rhombohedral Mg3ZnS3Te (R3m, #160) (on the lattice of Cd3ZnS3Te) was studied in hybrid DFT (HSE06), where its calculated E_gap equals 2.7 eV.
tetragonal mercury selenogallate (P-42m, #111) was studied in hybrid DFT (HSE06), where its calculated E_gap equals 1.6 eV. Experiment gives HgGa2Se4 (I-4) a band gap of 1.95 eV.
Within vdW-DF3-opt1, Hf4Cr (I4/m) is found to have a calculated E_gap of 0.0 eV.
orthorhombic InGaAl2P4 (Amm2, #38) (+0.5% biaxial strain in the (001) plane) was studied in HSEsol, where its calculated E_gap equals 2.1 eV.